rocksalt CSc was studied in WC, where its density of states within about 0.4 eV of the Fermi energy equals 0.705 states/eV per atom. A neutral O interstitial in Sn3Ge3N8 (space group R3) (28-atom cell) was studied in PBE+D3, where its calculated largest eigenvalue gap in the neighborhood of the Fermi level equals 0.916 eV and its calculated HOMO-LUMO gap equals 0.916 eV. The (110) surface of zinc-blende TiC (space group F-43m) (8.3 Å film) was studied in PBE (remark: doubtful: the gap is so narrow that the bands may be crossed or inverted), where its calculated minimum vertical band gap equals 0.319 eV. Within PBEsol, the (11$\bar{2}$0) facet of ordered In$_{0.5}$Ga$_{0.5}$As$_{0.75}$Sb$_{0.25}$ (space group R3m) (6.4 Å film) is found to have a valence band maximum below the vacuum level of 4.88 eV. The (110) facet of CsCl-type IK (12.3 Å film) was studied in HSEsol, where its calculated minimum vertical band gap equals 3.943 eV. In experiments on bulk IK (Fm-3m), the band gap is 6.1 eV. B$_4$C$_2$Ni$_4$ThY (space group Cmmm) was studied in SevenNet-0 (machine-learned potential), where its S-wave velocity of the polycrystalline material equals 2.703 km s⁻¹ and its Debye temperature Θ$_D$ from the average sound velocity equals 404.8 K. PtSiTi (space group Pnma) was studied in r2SCAN, where its lattice constant a equals 6.357 angstrom, its b equals 3.794 angstrom and its unit-cell edge length c equals 7.351 angstrom. As measured, it has a = 6.336, b = 3.802, c = 7.337 Å (powder XRD, on the paper's own axes). The (100) surface of Ga3PBi2 (space group Imm2) (8.5 Å film) was studied in PBE, where its calculated E$_g$ equals 0.61 eV. InGa2P3 (space group Imm2) was studied in PBE (remark: doubtful: it includes the strain energy of another functional's geometry), where its E$_{form}$ equals -0.34 eV atom⁻¹. Within PBEsol, the (11-20) surface of Mg2CdZn2S5 (space group R3m) (5.9 Å film) is found to have a valence band maximum below the vacuum level of 6.05 eV. Within PBEsol, BaIr$_2$P$_2$ (space group I4/mmm) is found to have a lattice constant a of 3.938 angstrom and a unit-cell edge length c of 12.55 angstrom. As measured, BaIr2P2 (I4/mmm) has a = 3.947, c = 12.559 Å (ThCr2Si2-type tetragonal, single crystal, single-crystal X-ray diffraction). Within PBEsol, a neutral Ge vacancy in Zr3Ge3N8 (space group R3) (28-atom cell) is found to have a calculated largest eigenvalue gap in the neighborhood of the Fermi level of 1.602 eV and a calculated HOMO-LUMO gap of 0.105 eV. Al$_2$NiZn (space group P2$_1$/m) was studied in BLYP, where its density of states within about 0.2 eV of the Fermi energy equals 0.315 states/eV per atom. Within PBE+D3, In5As4Sb (space group I-4m2) is found to have a calculated HOMO-LUMO gap of 0.000 eV. Within LDA, the (010) facet of ordered W$_{0.5}$Mo$_{0.5}$ (space group Cmmm) (9.0 Å film) is found to have a density of states within about 0.2 eV of the Fermi energy of 0.923 states/eV per atom. An atomically thin sheet of GaS (space group P$\bar{6}$m2) (3 layers) was studied in HSE06@PBE, where its valence band maximum below the vacuum level equals 6.29 eV. Measurements on GaS (P63/mmc) find an ionisation energy of 6.5 eV. A Bi-for-Zr substitution in tetragonal O$_2$Zr (1 in 8) was studied in rSCAN, where its total magnetization of the cell equals 1 μ_B and its max. atomic spin moment m$_s$ equals 0.131 μ_B. Within HSE06@PBE, the (11-20) surface of AlGa2As3 (space group P3m1) (6.0 Å film) is found to have a CBM depth below vacuum of 4.61 eV. Within rev-vdW-DF2, ordered GeS$_{0.25}$Se$_{0.75}$ (space group Pm) is found to have a Hill-averaged shear modulus G$_H$ of 19.66 GPa, a Young's modulus (Voigt–Reuss–Hill average) of 48.11 GPa and a Poisson's ratio from the Hill-averaged bulk and shear moduli of 0.224. ordered Ba$_{0.25}$Ca$_{0.75}$ZrO$_3$ (space group P$\bar{4}$2m) was studied in LDA, where its directional harmonic mean hole mass ⟨1/m$_h$*⟩⁻¹ equals 0.938 m_e. The (11$\bar{2}$0) facet of CoNiSi$_3$V (space group R3m) (5.7 Å film) was studied in PBEsol, where its average nearest-neighbor distance ⟨d$_{NN}$⟩ equals 2.271 angstrom, its slab thickness d between the centres of the outermost atoms equals 3.880 angstrom and its shortest interatomic distance d$_{min}$ equals 2.233 angstrom. The (101) surface of Ni2B (space group I4/mcm) (4.8 Å film) was studied in r2SCAN, where its density of states within about 0.2 eV of the Fermi energy equals 0.475 states/eV per atom. A Sb-for-W substitution (site 2 of 4) in ordered WSe$_{1.25}$Te$_{0.75}$ (space group P3m1) (1 in 12) was studied in PBE+D3(BJ), where its energy of substitution equals 3.58 eV. Al$_3$AsP$_2$ (space group P3m1) was studied in HSE06, where its calculated largest eigenvalue gap in the neighborhood of the Fermi level equals 2.079 eV and its calculated HOMO-LUMO gap equals 2.079 eV.